First-principles data

Crystal & Symmetry & System & experimental value & Theory & Remark & Result \\
\hline
Nb6As2S7 & P-62m & - & - & B3LYP & - & calculated band-gap energy 0.0 eV \\
Zr2Si3Te & Cmcm & - & - & r2SCAN+rVV10 & - & volume 20 Å^3/atom \\
AlTiSbO6 & P42nm & - & - & HSE06 hybrid DFT & - & calculated band-gap energy 3.4 eV \\
MgNiCu & Imma & - & - & r2SCAN meta-GGA & - & volume 13 Å^3/atom \\
CsNi4P3 & P4/mmm & - & - & r2SCAN meta-GGA & - & density ρ 5.62 g/cm³; E_hull (compound itself excluded from the hull) 47 meV atom⁻¹; cohesive energy per atom 4.21 eV atom⁻¹; density of states at the Fermi level 0.60 per eV per atom \\
Ac5Th3Ti4N14 & P4mm & - & - & r2SCAN meta-GGA & - & volume 16 Å^3/atom \\
Na3LiMo6Se8 & P-1 & - & - & HSE06 hybrid DFT & - & calculated smallest direct band-gap energy Eg,dir 1.97 eV; bandgap calculated with spin–orbit coupling (SOC) 1.77 eV \\
HP-bismuth(III) oxide & - & - & bulk modulus = 32.8 GPa (equation of state from high-pressure diffraction) & r2SCAN meta-GGA & - & compression modulus 42 GPa \\
Ag2MgSnSe4 & I-42m & - & - & r2SCAN+rVV10 & - & net magnetic moment μ 0.0 Bohr magnetons per atom \\
ScSeS & P-1 & - & - & r2SCAN meta-GGA & without LO-TO splitting & ω_max(Γ) 302 1/cm \\
CaRe9Ru50 & Pm & - & - & r2SCAN meta-GGA & - & volume 14 Å^3/atom \\
K2HgGeS4 & I-42m & - & - & r2SCAN meta-GGA & - & density ρ 3.99 g/cm³; E_hull (compound itself excluded from the hull) 16 meV atom⁻¹; cohesive energy per atom 3.11 eV atom⁻¹ \\
KPtGa6 (001) surface & P4/mmm & - & - & DFT (PBEsol) & - & specific surface energy 0.8 J m-2 \\
RbBe2ScAl6V2O18 & R-3m & - & - & r2SCAN meta-GGA & - & calculated band-gap energy 3.0 eV \\
Sr2Mg2Sb2Te & R-3m & - & - & r2SCAN+rVV10 & - & calculated band-gap energy 1.4 eV \\
CuGeAsS & Pca21 & - & - & HSE06 hybrid DFT & - & calculated band-gap energy 1.0 eV \\
Sn14Te13S & R-3 & - & - & HSEsol & - & net magnetic moment μ 0.0 Bohr magnetons per atom \\
Mg3Zr2S5 (10-12) surface & P63/mmc & - & - & r2SCAN meta-GGA & - & specific surface energy 1.2 J m-2 \\
Na4Li3Ag2Mg3Te8 & P1 & - & - & r2SCAN meta-GGA & - & calculated band-gap energy 0.0 eV \\
Zn24S23 & Pm & spin polarization neglected & - & r2SCAN meta-GGA & - & formation energy per atom -0.9 eV atom⁻¹ \\
Ba2GaTaO6 (10-10) surface & P-3m1 & - & - & r2SCAN meta-GGA & - & specific surface energy 1.3 J m-2 \\
K3BaSrBi3S8 & R-3m & - & - & G0W0 with spin-orbit coupling & - & calculated band-gap energy 2.2 eV \\
Li15MnO8 & Pmm2 & - & - & r2SCAN meta-GGA & - & density ρ 2.05 g/cm³; cohesive energy per atom 3.84 eV atom⁻¹ \\
Ti2Os4AlSb & P4/mmm & - & - & r2SCAN meta-GGA & - & compression modulus 264 GPa \\